DFT results

compound & symmetry & method & result & experiment \\
\hline
orthorhombic vanadium hemicarbide & - & BLYP & cell length a 4.571 Å; lattice constant b 5.817 Å; lattice constant c 5.091 Å & a = 4.57, b = 5.742, c = 5.026 Å (diffraction, on the paper's own axes) \\
Cs3Bi2Br9 & P-3m1 & PBEsol & cell length a 7.912 Å; lattice constant c 9.809 Å & a = 7.967, c = 9.842 Å (layered vacancy-ordered perovskite, 300 K, powder XRD) \\
rutile zinc(II) fluoride & P42/mnm, tetragonal & optB88-vdW & cell length a 4.747 Å; lattice constant c 3.167 Å & a = 4.703, c = 3.134 Å (296 K) \\
Magnéli phase purple tungsten oxide & - & vdW-DF3-opt2 & cell length a 14.093 Å; lattice constant b 3.801 Å; lattice constant c 17.774 Å; β angle 110.57 ° & a = 18.329, b = 3.784, c = 14.037 Å (polycrystal, powder X-ray diffraction, on the paper's own axes) \\
Ba2SmInSe5 & Cmc21, orthorhombic & vdW-DF2 & cell length a 4.435 Å; lattice constant b 19.728 Å; lattice constant c 13.782 Å & a = 4.287, b = 18.805, c = 13.25 Å (153 K, diffraction, on the paper's own axes) \\
B19 TiPt & Pmma & B3LYP & cell length a 4.650 Å; lattice constant b 2.791 Å; lattice constant c 4.917 Å & a = 4.55 Å (powder, X-ray diffraction, on the paper's own axes) \\
BaMn2P2 & I4/mmm, tetragonal & r²SCAN+rVV10 & cell length a 4.015 Å; lattice constant c 12.978 Å & a = 4.038, c = 13.065 Å (ThCr2Si2-type tetragonal, 300 K, powder XRD) \\
RbSb & P212121, orthorhombic & AM05 & cell length a 7.271 Å; lattice constant b 7.432 Å; lattice constant c 12.907 Å & a = 7.315, b = 7.197, c = 12.815 Å (on the paper's own axes) \\